When trigonal InAlN2 [P3m1, #156] (+1% biaxial strain in the (0001) plane) is calculated with rSCAN, the calculated band gap is 1.4 eV. Measurements on Al0.5In0.5N (alloy, wurtzite, P63mc) find an optical gap of 2.56 eV (film, sputtered on sapphire, degenerate n-type 10^20-10^21 cm-3, Burstein-Moss shifted). We ran HSE06@PBE on trigonal MgZnSe2 [P3m1, #156] (+2.25% uniaxial strain along [0001]) and found that its calculated band gap is 2.6 eV. When CdCl2 [R-3m] (+3% shear strain between [0001] and [1-100]) is calculated with HSE06@PBE, the calculated band gap is 4.7 eV. Experiment gives unstrained CdCl2 (R-3m) a band gap of 6.4 eV (single crystal, near-normal-incidence reflectance). We ran hybrid DFT (HSE06) on trigonal SiGe7 [P3m1, #156] and found that its calculated band gap is 0.4 eV. When trigonal ZrMo3N4 [P-3m1, #164] (P3m1 order with 12% unlike pairs) is calculated with DFT (PBEsol), the calculated band gap is 0.0 eV. We ran GLLB-SC on rock salt SrSe [Fm-3m, #225] (+1.2% uniaxial strain along [001]) and found that its calculated band gap is 4.3 eV. Experimentally, unstrained SrSe (NaCl structure, Fm-3m) has a band gap of 3.81 eV (2 K, indirect, X-Gamma). When hexagonal WMoS4 [P-6m2, #187] is calculated with PBE+U+D3(BJ), the calculated band gap is 0.7 eV. When WMoS4 (alloy, P63/mmc) is measured, the band gap is 1.4 eV (photoluminescence at ambient conditions). When orthorhombic AlB3N4 [Pmm2, #25] is calculated with HSE06@PBE, the calculated band gap is 3.9 eV. We ran DFT (PBEsol) on hexagonal LiInPCl [P-6m2, #187] and found that its calculated band gap is 0.0 eV. When InTe [P63/mmc] is calculated with DFT (r2SCAN), the calculated band gap is 0.0 eV. When InTe (I4/mcm) is measured, the band gap is 0.22 eV (polycrystal, optical absorption). We ran DFT (r2SCAN) on wurtzite ZnSe [P63mc] (+3% biaxial strain in the (0001) plane) and found that its calculated band gap is 1.7 eV. When unstrained ZnSe (wurtzite, P63mc) is measured, the band gap is 2.8 eV (300 K, direct). When trigonal Ta2NbCo9 [P-3m1, #164] (-1.5% uniaxial strain along [11-20]) is calculated with DFT (PBEsol), the calculated band gap is 0.0 eV.